Au2O(SeO3)2 (Pba2): calculated and measured properties

Volume
- calculated, HSE06+D3: 14.37 Å³/atom
- calculated, r²SCAN+D4: 14.51 Å³/atom
- calculated, DFT (r2SCAN): 14.54 Å³/atom
- calculated, r²SCAN+rVV10: 14.26 Å³/atom
- calculated, rev-vdW-DF2: 14.75 Å³/atom
- expt.: 14.18 Å³/atom (diffraction)